Simulation summary

r2SCAN gives PtPd2NiGe4 [Pm] a volume of 15.5 Å³/atom.

PBE gives NiCo2Cu [I4/mmm, tetragonal] a calculated band gap of 0.00 eV.

PBE predicts that a sheet of InSbSeTe2 (on the lattice of BiSbSeTe2) has a mean distance to the nearest neighbour of 2.960 Å, a height between the outermost atoms of 6.740 Å and a mean distance from the In site to its 6 nearest neighbours of 2.963 Å.

HSE06@PBE gives ferruccite (NaBF4) [Cmcm] (+2% biaxial strain in the (001) plane, other dimensions held) a calculated smallest direct gap of 10.13 eV.

r2SCAN predicts that ZrO2 [P42/nmc] has a calculated smallest direct gap of 4.774 eV. In experiments on ZrO2 (tetragonal, P42/nmc), the smallest direct gap is 5.87 eV (film, nanostructure, 5 nm layers in Al2O3 nanolaminate, Al2O3 absorption subtracted, optical transmission and reflection).

PBEsol gives CuAu-type GaInAs2 (+1% [110] uniaxial strain) (remark: without LO-TO splitting) a top optical phonon of 236 cm-1.

PBE gives WNbSi4 [C2/m, monoclinic] (under biaxial strain of +2.25% in the (100) plane) a calculated band gap of 0.00 eV.

PBE gives wurtzite ZnO [P63mc] (remark: doubtful) a static permittivity of 11.0. As measured, ZnO (P63mc) has a static permittivity of 8.5 (wurtzite, averaged).

PBEsol predicts that a sheet of Sn2GeS6 has an electron affinity of 5.49 eV.

WC predicts that a freestanding sheet of PtSTe has a density of states within about 0.2 eV of the Fermi level of 1.159 states/eV per atom.

PET-MAD-S 1.6 (machine-learned potential) gives Mo3NbN4 [C2/m, monoclinic] a lowest optical phonon at the zone centre (negative if imaginary) of -179.0 cm⁻¹.

SevenNet-l3i5 (machine-learned potential) gives CuMgP [Pnma, orthorhombic] ([001]–[010] shear strain: +5.4%) an energy relative to the unstrained cell of 4.545 meV/atom and a shear stress of 1.832 GPa.

PBE predicts that YSc2InN4 [P2/m] (+1.5% biaxial strain in the (001) plane) has a calculated smallest direct gap of 0.760 eV.

r2SCAN gives ZnMgSiO4 [C2/m, monoclinic] (-1% [010] uniaxial strain) a mean electron mass of 0.38 m_e.

PET-OMat-S (machine-learned potential) predicts that In3Ag2Au3Pd4 [P-3m1, trigonal] has a volume of 17.8 Å³/atom.

mBJ gives cubic calcium manganite (at a pressure of 7.5 GPa) a net moment of 0.00 μB/atom.

PBEsol predicts that VNiSi [F-43m] (+4.5% biaxial strain in the (111) plane, other dimensions held) (remark: doubtful) has an energy relative to the unstrained cell of 63.61 meV/atom.

PET-OMAD-S (machine-learned potential) gives MoZrNa2O6 [R3, rhombohedral] (remark: without LO-TO splitting) a top optical phonon of 876 cm-1.

LDA predicts that PZT 50/50 [P4mm, tetragonal] (under biaxial strain of +0.5% in the (001) plane) has a volume of 13.1 Å³/atom.

PBE+U gives CrLi2Na2O4 [Cmcm, orthorhombic] a largest spin moment on one atom of 1.990 μB.

r2SCAN gives Ga3Ti [Pm-3m, cubic] a calculated band gap of 0.00 eV. When Ga3Ti (tetragonal, I4/mmm) is measured, the band gap is 0 eV (a metal, no gap).

r2SCAN predicts that NiCoHfSi2 [I-4m2, tetragonal] (under biaxial strain of -1.6% in the (001) plane) has a calculated band gap of 0.00 eV.

rSCAN predicts that cubic perovskite lead titanate has an energy of formation of -2.51 eV/atom. Experimentally, PbTiO3 (distorted CaTiO3 type, P4mm) has a formation enthalpy of -286.5 kcal/mol, or -2.485 eV/atom (298 K).

GFN1-xTB (tight binding) predicts that white tin (tin) (at a pressure of 3 GPa) has a volume of 21.7 Å³/atom. In experiments on Sn (I41/amd) at ambient pressure, the volume is 27.05 Å³/atom (diffraction).

r2SCAN predicts that Ge3SnO8 [C2/m, monoclinic] has a volume of 10.0 Å³/atom.

HSE06@PBE predicts that Al2Ga3InN6 [P3m1, trigonal] has a calculated band gap of 1.99 eV.

LDA gives ScInO3 [P63/mmc, hexagonal] a lowest optical phonon at the zone centre (negative if imaginary) of 70.05 cm⁻¹.

SevenNet-0 (machine-learned potential) gives Ni6BSi2 [P-62m, hexagonal] (under biaxial strain of -1% in the (0001) plane) a volume of 10.2 Å³/atom. Experimentally, unstrained Ni6BSi2 (P-62m) has a volume of 10.38 Å³/atom (diffraction).

PBEsol predicts that W3Mo2N5 [P-6m2] has a volume of 10.0 Å³/atom.

PET-OMAD-S (machine-learned potential) gives Zn2AgBiO4 [Pmc21] a volume of 13.4 Å³/atom.

SevenNet-l3i5 (machine-learned potential) gives hcp Cu [P63/mmc] (remark: without LO-TO splitting) a top optical phonon of 269 cm-1.

SevenNet-0 (machine-learned potential) gives ZnCdMgO3 [P3m1, trigonal] an energy of formation of -1.67 eV/atom.